Crystal	Symmetry	Case	experiment	Theory	Result
Ba7 Cd2 Li2 O40 P12	P1̄, no. 2	-	-	vdW-DF-cx	average electron effective mass 0.82 m0
ordered Mg₀.₅Zn₀.₅O	Cm, no. 8	-1.6% biaxial strain in the (001) plane	Mg0.5Zn0.5O (alloy, P63mc): band gap 4.5 eV (film)	HSE06@PBE	theoretical E_g 3.7 eV
L1₁-ordered PtCu	-	-0.8% biaxial strain in the (10-10) plane	-	DFT (PBEsol)	volume per atom 13 Å³/atom
sodium tetrahydridoborate (NaBH₄)	Cmcm, no. 63	-	-	PET-MAD-S 1.6 (machine-learned potential)	volume per atom 10 Å³/atom
Ca2 N3 V2	C2/m, no. 12	on the lattice of Ca2Fe2N3	-	DFT (PBEsol)	DOS within ~0.2 eV of E_F 0.332 states/eV per atom
Nb1 O6 Ti2	P3̄1m, no. 162	-	-	MACE-MPA-0 (machine-learned potential)	E_form -3.0 eV per atom
Mn2Au4Cu3	C2/m	-	-	DFT (PBEsol)	E_form 0.0 eV per atom
As1 F6 Ir1	R3̄, no. 148	-	-	SevenNet-0 (machine-learned potential)	volume per atom 14 Å³/atom